How well do first-principles methods describe LaPdGa6 (P4/mmm)?

Lattice constant c. Calculations give 7.847 Å with PBEsol and 7.998 Å with PBE. Measurements give 7.923 Å (single crystal, single-crystal X-ray diffraction).

Lattice constant a. Calculations give 4.432 Å with PBE, 4.388 Å with r2SCAN and 4.354 Å with PBEsol. In the lab it is 4.376 Å (single crystal, single-crystal X-ray diffraction).